First-principles data

- SrGa2O4 (C2): r²SCAN volume per atom 15 Å³ per atom [experiment: SrGa2O4 (P21/c): volume 14.42 Å³/atom (diffraction)]
- cobalt blue (Al2CoO4): HSE Young's modulus E from the HSE06 hybrid functional 263 GPa, HSE06 shear modulus G 102 GPa, bulk modulus 212.4 GPa [experiment: Young's modulus 285 GPa (ceramic, 298 K, extrapolated to zero porosity)]
- Ga2MgGeN4 (I-42m): HSE theoretical band-gap energy 3.5 eV
- InSiAs (Imm2): AFQMC on cohesion (against r²SCAN+rVV10) cohesive energy correction ΔE_coh from AFQMC -0.09 eV per atom
- BeSrF4 (P2_1/c): HSE theoretical min. direct gap 10.08 eV
- Mg2BaS3 (Cmcm): derived from ABINIT (r²SCAN) and from the RPA on formation and cohesion (on r²SCAN's orbitals) ΔE_f(RPA) − ΔE_f(DFT) -0.04 eV per atom
- α-LiFeO2-type InLiO2: AFQMC on cohesion (with the RPA's size correction) E_coh (AFQMC) 4.42 eV per atom, proportion of the cohesion energy arising from correlation effects 41 %
- Li6Sn2O7 (C2/c): r²SCAN total magnetic moment per atom 0.0 μB per atom
- Bi2MnY6 (P-62m): r²SCAN volume per atom 29 Å³ per atom
- Pd8Mg (I4/mmm), temperature: 300: Boltzmann equation in PET-MAD, on a structure that the potential relaxed and DFT didn't (remark: without scattering by electrons; metallic, and in good metals electrons carry most of the heat; the lattice part leaves out scattering by electrons, so may be too high) BTE-calculated LTC along the b axis at 300 K using a machine-learning force field (MLFF) 4.70 W m⁻¹ K⁻¹, phonon thermal conductivity along the c axis at 300 K from the BTE with an ML potential 5.53 W m⁻¹ K⁻¹
- CuNi3O4 (Cmmm): r²SCAN+U volume per atom 9 Å³ per atom
- Cu2CdSiTe2Se2 (Fmm2): r²SCAN total magnetic moment per atom 0.0 μB per atom
- Ir2OsLi (Imm2): r²SCAN E_f 0.0 eV per atom
- Mn2CaO4 (Pbcm): r²SCAN+U total magnetic moment per atom 0.0 μB per atom
- Rb2KMg3H9 (R-3m): HSE theoretical min. direct gap 4.59 eV
- Ta2ZnSr3O9(0001) (P-3m1): r²SCAN surface energy σ 1.2 J m⁻²
- MgHf2 (P63/mmc): r²SCAN total magnetic moment per atom 0.0 μB per atom
- full-Heusler GaFeCo2, compare: elements: DFT-LDA volume V calculated within the local density approximation (LDA) 10.80 Å³ per atom, LDA formation energy -0.191 eV per atom, highest LDA on-site magnetic moment 2.63 Bohr magnetons [experiment: volume 11.80 Å³/atom (diffraction), formation enthalpy -103.2 kJ/mol (powder, 298 K, high-temperature direct synthesis calorimetry)]
- K3Mn2F7 (I4/mmm): r²SCAN+U modulus of elasticity in shear 25 GPa, Young modulus 65 GPa
- TaZnO3 (P-1): r²SCAN incompressibility 161 GPa
- orthorhombic SiS2: diffusion Monte Carlo on cohesion (with LDA's fixed nodes) cohesive energy E_coh from diffusion quantum Monte Carlo 4.32 eV per atom [experiment: cohesive energy 4.21 eV per atom (heats of formation)]
- Sb4Te3 (R-3m): r²SCAN+D4 E_f -0.1 eV per atom
- Fe13Ti7O30 (P1), element: Fe: PBEsol+U+V (U and V by linear response) PBEsol+U+V max. site moment 3.82 Bohr magnetons
- Hf3SiO8 (C2): r²SCAN volume per atom 11 Å³ per atom